Benchmark for Na2ZnSi2O6 (Fdd2)

Volume
- calculated, PBE: 13.4 Å³/atom
- calculated, the RPA on the volume (on PBEsol's orbitals): 12.89 Å³/atom
- calculated, PET-OMat-S+D3(BJ) (machine-learned potential): 12.87 Å³/atom
- calculated, r2SCAN: 12.78 Å³/atom
- calculated, HSE06: 13.01 Å³/atom
- expt.: 12.87 Å³/atom (diffraction)

Density
- calculated, PBE: 2.968 g/cm³
- calculated, r2SCAN: 3.11 g/cm³
- calculated, HSE06: 3.06 g/cm³
- expt.: 3.1 g/cm³ (zinc chkalovite)